DFT results

r2SCAN+SOC run on Ta-Zn-Al compound TaZn2Al (P4/mmm) finished: cell volume per atom = 14.9 Å³ per atom
DFT-PBEsol run on Ta-Zn-Ga-Al compound TaZnGaAl (I-4m2) finished: elastic tensor component C13 = 74.30 GPa, elastic tensor component C33 = 237.8 GPa, elastic tensor component C44 = 95.12 GPa, polarization-averaged intraband plasma energy = 4.496 eV, Drude ħω_p (ab-plane component) = 4.462 eV, bare c-axis plasma frequency ωp,c = 4.564 eV
hybrid DFT (HSE06) run on ZrNbCB (P4/mmm) finished: calculated VBM–CBM gap = 0.00 eV
MACE-MPA-0 (machine-learned potential) run on Ba2Bi2O2S3 (C2/m) (remark: without LO-TO splitting) finished: highest-frequency Γ mode without LO–TO splitting = 575 cm⁻¹
DFT (r2SCAN) run on InGa2AsP2 (I-4m2) (remark: without LO-TO splitting) finished: highest-frequency Γ mode without LO–TO splitting = 356 cm⁻¹
DFT-PBEsol run on Pd-Pt-Au-Cu compound PdPtAuCu2 (Cm), under 10 GPa pressure finished: cell volume per atom = 13.4 Å³ per atom
rev-vdW-DF2 run on Mo3TaSe6Te2 (P2/m) finished: cell volume per atom = 22.7 Å³ per atom
DFT (r2SCAN) run on CoSr2I6 (C2/m) finished: magnetic moment per atom = 0.33 Bohr magnetons per atom
DFT (r2SCAN) run on Nb-Ir-Cu-Al compound NbIrCuAl (F-43m), keeping the NbCoCuAl lattice finished: D(E) averaged from about 0.2 eV below to about 0.2 eV above EF = 0.203 states/eV per atom, average band velocity magnitude at EF = 1.872 10⁵ m/s
DFT-PBEsol run on tetragonal BaO2, uniaxial strain ε = +0.75% along [110] finished: cell volume per atom = 16.1 Å³ per atom; vs experiment: unstrained BaO2 (I4/mmm): volume 16.52 Å³/atom (diffraction)
AM05 run on ordered Mg0.5Zn0.5SnSe1.5Te0.5 (Cm) finished: electron band mass = 0.25 m_e
GFN1-xTB (tight binding) run on SnCGeSi5 (Pmm2), +4.5% [001]/[010] shear strain (remark: without LO-TO splitting) finished: highest-frequency Γ mode without LO–TO splitting = 604 cm⁻¹